[HSE06@PBE] tetragonal PbCaHf2O6 in No. 123, at 6 GPa: computed smallest direct gap = 4.654 eV
[DFT (PBE)] rhombohedral AuLi5Cl6 in No. 146: computed smallest direct gap = 2.664 eV
[HSE06@PBE] Pt3CdO6 in Cmmm, on the lattice of Pt3ZnO6: computed smallest direct gap = 1.317 eV
[HSEsol] LiBiHfTiO6 in F-43m, at 6 GPa: computed smallest direct gap = 2.519 eV
[GW (G0W0@LDA)] 2H-SnS2 in No. 164, +1.6% biaxial strain in the (0001) plane: computed smallest direct gap = 2.074 eV [lab value: unstrained SnS2 (CdI2 type (C6), P-3m1): smallest direct gap = 2.88 eV (direct transition, optical absorption)]
[GW (G0W0@PBE)] cubic BaSnO3 in No. 221: computed smallest direct gap = 2.778 eV [lab value: smallest direct gap = 3.1 eV (cubic perovskite, single crystal, optical transmission)]
[optB88-vdW] trigonal Al5InP6 in No. 157: computed smallest direct gap = 2.281 eV
[PBE+D3] α-CsSnI3 in Pm-3m: computed smallest direct gap = 0.335 eV
[PBE+D3(BJ)] tetragonal CuAlCl4 in No. 112, +1% uniaxial strain along [001]: computed smallest direct gap = 2.719 eV [lab value: unstrained CuAlCl4 (P-42c): optical gap = 4.39 eV (powder, diffuse reflectance)]
[HSE06@PBE] tetragonal CaSnF4 in No. 129, on the lattice of CaPbF4: computed smallest direct gap = 4.514 eV
[HSE06 hybrid DFT] tetragonal SrTiO3 in No. 99, +0.8% biaxial strain in the (001) plane: computed smallest direct gap = 3.706 eV [lab value: unstrained SrTiO3 (cubic perovskite, Pm-3m): smallest direct gap = 3.75 eV]
[GW (G0W0@PBE)] rhombohedral KNaI2 in No. 166, +3% biaxial strain in the (0001) plane, other dimensions held: computed smallest direct gap = 5.752 eV
[rev-vdW-DF2] 2H-WTe2: computed smallest direct gap = 0.933 eV
[DFT-LDA] Cs2PNO6 in Pm: computed smallest direct gap = 2.890 eV
[HSE06@PBE] monoclinic InSbOF5 in No. 12: computed smallest direct gap = 1.787 eV
[HSEsol] CdI2-type HfSe2, -3% biaxial strain in the (0001) plane (remark: doubtful: the step to a band edge, which was taken from another method's bands, may not hold here): computed smallest direct gap = 1.619 eV [lab value: unstrained HfSe2 (1T, P-3m1): smallest direct gap = 2.02 eV (reflectivity)]
[DFT (PBE)] hexagonal WS2 in No. 194: computed smallest direct gap = 1.828 eV [lab value: smallest direct gap = 1.98 eV (300 K, A exciton transition energy, exciton binding not added)]
[PBE+D3(BJ)] orthorhombic BiYO3 in No. 25, on the lattice of BiScO3: computed smallest direct gap = 1.078 eV [lab value: BiYO3 (defective fluorite-type cubic, Fm-3m): smallest direct gap = 3.6 eV (film, spectroscopic ellipsometry and optical transmission)]
[HSE06@PBE] trigonal InGa7Se8 in No. 156, +3.6% shear strain between [1-100] and [0001]: computed smallest direct gap = 1.509 eV
[WC] AuCl, sheet, -0.5% biaxial strain in its plane: computed smallest direct gap = 2.196 eV
[GW (G0W0@LDA)] trigonal Mo2S3Te in No. 156, -4.5% biaxial strain in the (0001) plane: computed smallest direct gap = 1.306 eV
[HSE06@PBE] hexagonal MgZnO2 in No. 187, -0.8% uniaxial strain along [0001]: computed smallest direct gap = 3.871 eV [lab value: MgZnO2 (alloy, P63mc): band gap = 4.5 eV (film)]
[HSE06+D3(BJ)-ATM] rhombohedral Y2ScAlN4 in No. 166: computed smallest direct gap = 2.370 eV
[B3LYP] orthorhombic GaB7N8 in No. 44, at 1 GPa: computed smallest direct gap = 3.493 eV
[PBE+D3(BJ)] trigonal CdZnS2 in No. 156, -1.2% uniaxial strain along [1-100]: computed smallest direct gap = 1.532 eV
[LAK] Pt2ZrTiS8, ultrathin sheet: computed smallest direct gap = 1.066 eV
[HSE06@PBE] willemite-II Si3N4, +1.12% shear strain between [001] and [110]: computed smallest direct gap = 5.597 eV [lab value: unstrained Si3N4 (γ, spinel, Fd-3m): band gap = 5.05 eV]
[HSE06@PBE] trigonal Sr2PbMgNb2O9 in No. 164, at 20 GPa: computed smallest direct gap = 5.143 eV
[HSE06@PBE] orthorhombic ZrGeO4 in No. 65, +2% uniaxial strain along [100]: computed smallest direct gap = 3.161 eV
[HSEsol] WMoS4, ultrathin sheet, -1.5% biaxial strain in its plane: computed smallest direct gap = 2.488 eV
[r²SCANh] trigonal ScGe2SbSe5 in No. 156: computed smallest direct gap = 1.184 eV
[DFT (PBE)] PbHfO2S in P4/mmm, at 6 GPa: computed smallest direct gap = 1.468 eV